Task: estimate the DFT-PBEsol result for a sheet of Zr2Ti2S5Se3.
Answer: mean NN distance 2.472 Å, out-of-plane distance between the outermost atoms 3.205 Å, unit-cell edge length a 6.130 Å, b 7.053 Å and average distance between Ti and its 6 nearest neighbours 2.473 Å

Q: What does DFT-PBEsol give for the aluminum silicide AlSi2 (space group R-3m, no. 166)?
A: The cell volume per atom is 17.3 Å3/atom.

Q: What does HSEsol give for a (11-20) slab of bismuth antimonide BiSb (space group R3m, no. 160) (d_slab = 13.3 Å)?
A: The IP is 4.73 eV.

Q: What does DFT-PBE give for the intermetallic FeCo2 (0001) surface (space group P-3m1, no. 164) (d_slab = 6.2 Å)?
A: The magnetic moment is 1.98 μB/atom.

Task: estimate the DFT-HSE06 result for neutral selenium on the tellurium site (Se_Te) in Mg2SeTe (space group Pmn21, no. 31) (32-atom host supercell).
Answer: calculated largest energy gap near the Fermi level 2.819 eV and calculated HOMO-LUMO gap 2.819 eV

Task: estimate the DFT (LDA) result for a neutral N vacancy (next to 4 B) in GaAlB2N4 (space group P3m1) (32-atom cell, from the pure elements).
Answer: defect formation enthalpy ΔHf 6.25 eV

Q: What does PET-MAD-S 1.6 (machine-learned potential) give for SnSi5Ge5C (space group Pm, no. 6)?
A: The K0 is 82 GPa.

Q: What does DFT-PBEsol give for the Ni2GeSi (010) surface (space group P21/m, no. 11) (d_slab = 6.8 Å)?
A: The mean NN distance is 2.268 Å, the distance between the top and bottom atomic planes of the slab is 5.322 Å and the shortest interatomic distance d_min is 2.239 Å.

Q: What does PET-OMat-S+D3(BJ) (machine-learned potential) give for Sn2SSe3 (space group Pc, no. 7)?
A: The K0 is 38 GPa.

Task: estimate the DFT-r2SCAN result for alpha-PbO2-type GeO2 (space group Pbcn).
Answer: unit-cell edge length a 4.318 Å, b 5.332 Å, lattice parameter c 4.780 Å, ρ_calc 6.315 g cm⁻³, mean NN distance 1.869 Å and average distance between Ge and its 6 nearest neighbours 1.896 Å
Measurements on GeO2 (phase not stated) find a density of 4.228 g/cm³ (298 K).

Q: What does DFT (LDA) give for anti-K2NiF4-type Ca4Bi2O?
A: The hole conductivity effective mass (directional harmonic mean) is 0.181 m_e.

Task: estimate the DFT-r2SCAN result for the (100) surface of ZrTiCoSi2 (space group I-4m2) (5.6 Å film) (remark: doubtful: it includes the strain energy of another functional's geometry).
Answer: surface energy σ 1.91 J/m2

Task: estimate the DFT-PBEsol result for In2SeS (space group Pmn21, no. 31).
Answer: cell volume per atom 24.3 Å3/atom

Task: estimate the MACE-MPA-0 (machine-learned potential) result for the tantalum niobium phosphide TaNb2P3 (space group Fdd2, no. 43).
Answer: Hill shear modulus 117.8 GPa, Young's modulus (Voigt–Reuss–Hill average) 298.2 GPa and Voigt-Reuss-Hill Poisson ratio ν_VRH 0.266

Task: estimate the DFT-PBE result for the PdSeS (010) surface (space group P21/c, no. 14) (d_slab = 5.7 Å).
Answer: electron affinity χ 4.62 eV

Task: estimate the DFT-PBEsol result for the rutile VO2 (100) surface (space group P42/mnm, no. 136) (d_slab = 6.8 Å).
Answer: electronic density of states near the Fermi level (within about 0.2 eV) 0.464 states/eV per atom, degree of spin polarisation around EF 69.94 % and largest single-site spin moment (m_max) 1.443 μ_B

Task: estimate the MACE-MPA-0 (machine-learned potential) result for a (100) slab of barium strontium ruthenium oxide BaSrRuO4 (space group I4mm, no. 107) (d_slab = 5.8 Å).
Answer: surface energy σ 0.99 J/m2

Q: What does DFT-PBEsol give for a neutral molybdenum monovacancy (V_Mo) (site 1 of 3) in WMo3SeTe7 (space group P3m1, no. 156) (36-atom host supercell, chemical potentials taken from the elemental phases) (remark: doubtful: it includes the strain energy of another functional's geometry)?
A: The defect formation enthalpy ΔHf is 3.29 eV.

Task: estimate the DFT-PBEsol result for a (110) slab of niobium oxide NbO (space group Pm-3m, no. 221) (d_slab = 6.9 Å).
Answer: electron work function 3.13 eV

Task: estimate the DFT-PBE result for a (11-20) slab of hafnium tantalum nitride HfTaN2 (space group P-6m2, no. 187) (d_slab = 7.6 Å).
Answer: mean NN distance 2.121 Å, distance between the top and bottom atomic planes of the slab 6.080 Å and shortest interatomic distance d_min 2.016 Å

Task: estimate the MACE-MPA-0 (machine-learned potential) result for a neutral O vacancy (site 4 of 4) in HfSnSi2O8 (space group Cmm2) (24-atom cell, from the pure elements).
Answer: defect formation enthalpy ΔHf 5.69 eV

Q: What does PBE+D3(BJ) give for the cadmium mercury telluride CdHg3Te4 (space group P-43m, no. 215) (remark: doubtful)?
A: The Hill shear modulus is 7.07 GPa, the Young's modulus (Voigt–Reuss–Hill average) is 20.24 GPa, the speed of sound (shear waves, polycrystal) is 0.974 km/s and the Debye temperature from elastic wave velocities is 101.7 K.

Q: What does DFT (LDA) give for a 2D form of Sb2SeTe2 (space group Pm, no. 6) (3L)?
A: The calculated minimum direct energy gap is 0.221 eV.
When bulk Sb2SeTe2 (R-3m) is measured, the band gap is 0.34 eV (296 K, optical transmission).

Q: What does DFT-r2SCAN give for the scandium indium aluminum nitride Sc3InAlN5 (space group Imm2, no. 44)?
A: The cell volume per atom is 11.1 Å3/atom.